RhCo₃Si₄ [R3] by PBEsol (remark: doubtful: it includes the strain energy of another functional's geometry) → ΔHf -0.7 eV per atom
delta-molybdenum monocarbide by PBEsol → electronic density of states near the Fermi level (within about 0.2 eV) 0.618 states/eV per atom, mean magnitude of the group velocity on the Fermi surface 6.020 10⁵ m/s
Mn [Im-3m] by PBEsol (remark: not the ground state) → bulk modulus B0 263 GPa [expt.: Mn (I-43m): bulk modulus = 131 GPa (powder, X-ray diffraction in a diamond anvil cell to 42 GPa)]
SnGeO4 [Cmmm], -0.75% uniaxial strain along [010] by PET-MAD-S 1.6 (machine-learned potential) (remark: without LO-TO splitting) → highest Γ-point phonon frequency 813 cm-1
Na₄TiP₂O₉ [Cmme], shear strain of +4.5% between the [010] and [100] directions by PET-OMAD-S (machine-learned potential) → strain energy per atom 1.369 meV/atom, σ_shear 0.905 GPa
ScAl₂BAs₄ [P3m1] by PBE → average volume per atom 22 Å3/atom
PTaC2 [P3m1] by PBE → electronic density of states near the Fermi level (within about 0.2 eV) 0.259 states/eV per atom
FeOCl-type zirconium chloronitride by CHGNet 0.3.0+D3(BJ) (machine-learned potential) → average volume per atom 20 Å3/atom [expt.: ZrNCl (R-3m): volume = 17.29 Å³/atom (diffraction)]
ScYLu₂O₆ [R32] by MACE-MPA-0 (machine-learned potential) (remark: without LO-TO splitting) → highest Γ-point phonon frequency 621 cm-1
Ti6Co3Al7 [Pmm2] by PBE → average volume per atom 15 Å3/atom
Ti3Pt3GeSi2 [P-62m] by HSE06 → calculated E_gap 0.0 eV
GaTe, sheet by rSCAN (remark: without LO-TO splitting) → highest Γ-point phonon frequency 290 cm-1